Computed values

PET-OMat-S (machine-learned potential) gives Mo3WN2 (Pmm2) (+2% uniaxial strain along [001]) a volume of 12.2 Å³/atom. r²SCAN predicts that wurtzite AlSb (P63mc) has a volume of 29.5 Å³/atom. When AlSb (F-43m) is measured, the volume is 28.86 Å³/atom (diffraction). PBEsol+D3(BJ) predicts that MgAu2GeS4 (I-4) has a volume of 20.9 Å³/atom. GGA-PBEsol predicts that ordered Mg0.25Hg0.75S0.5Te0.5 (Pm) ((001)-plane biaxial strain: +1.6%) has a volume of 29.5 Å³/atom. MACE-MPA-0 (machine-learned potential) gives ordered AlP0.4As0.6 (Cm) (at 6 GPa) a volume of 20.9 Å³/atom. MACE-MPA-0 (machine-learned potential) predicts that Al2BAs3 (P3m1) has a volume of 20.5 Å³/atom. HSE predicts that AuCu2PSe4 (I-42m) has a volume of 21.8 Å³/atom. SOGGA11 gives LuAlCO (R-3m) a volume of 13.1 Å³/atom. LDA gives InGa4AlNAs5 (Cm) a volume of 20.8 Å³/atom. r²SCAN+rVV10 gives Mg2CoCu3 (R-3m) a volume of 13.5 Å³/atom. HISS predicts that ordered Co2NiAl2.5In0.5 (I4/mmm) has a volume of 11.8 Å³/atom. r²SCAN+D4 predicts that KICl2 (C2/c) has a volume of 36.6 Å³/atom. As measured, KICl2 (P21/c) has a volume of 33.47 Å³/atom (diffraction). MACE-MPA-0 (machine-learned potential) predicts that Mo2Co3Pt (P-6m2) has a volume of 13.2 Å³/atom. MACE-MPA-0 (machine-learned potential) predicts that RbGe (P-62m) has a volume of 47.1 Å³/atom. Measurements on RbGe (P-43n) find a volume of 35.92 Å³/atom (296 K, diffraction). r²SCAN+rVV10 gives B2NAs (P-4m2) a volume of 9.5 Å³/atom. HSE predicts that ordered NbNiSi0.25Ge0.75 (I4mm) has a volume of 13.9 Å³/atom. GGA-PBEsol predicts that ScB3N4 (P-43m) has a volume of 7.7 Å³/atom. revTPSS predicts that LiInTe2 (P-3m1) has a volume of 26.7 Å³/atom. PET-OMAD-S+D3(BJ) (machine-learned potential) gives In2SnS (I-42d) a volume of 29.5 Å³/atom. HSE gives Mg3SnS2Te2 (P3m1) (at 6 GPa) a volume of 26.4 Å³/atom. vdW-DF2 predicts that Ru2Pt (P-62m) has a volume of 15.7 Å³/atom. r²SCAN+D3(BJ) gives RaCaPd2O6 (P3m1) a volume of 14.8 Å³/atom. WC gives Zn2TiPbO6 (R3) a volume of 11.3 Å³/atom. HSE predicts that Mo3TiC4 (Cmmm) has a volume of 10.0 Å³/atom. N12 gives MgCu2GeTe4 (I-42m) a volume of 28.0 Å³/atom. AM05 predicts that 1T-PdTe2 ([0001] axis strained uniaxially by -0.75%) has a volume of 24.2 Å³/atom. Experiment gives unstrained PdTe2 (P-3m1) a volume of 23.90 Å³/atom (113 K, diffraction). GGA-PBEsol predicts that Hf2In2N (R-3m) (at 8 GPa) has a volume of 17.2 Å³/atom. TM predicts that Cs2NaTaTe2Se2 (C2) has a volume of 37.2 Å³/atom. LDA gives KYSSe (R3m) a volume of 25.6 Å³/atom. HSE gives θ-Al2Cu (I4/mcm) a volume of 14.8 Å³/atom. When Al2Cu (I4/mcm) is measured, the volume is 14.96 Å³/atom (diffraction). HSE06+D3(BJ) gives ordered W0.75Mo0.25S2 (Pmm2) a volume of 16.7 Å³/atom. r²SCAN+SOC predicts that ordered CsCaAs0.5Sb0.5 (P4mm) has a volume of 40.3 Å³/atom.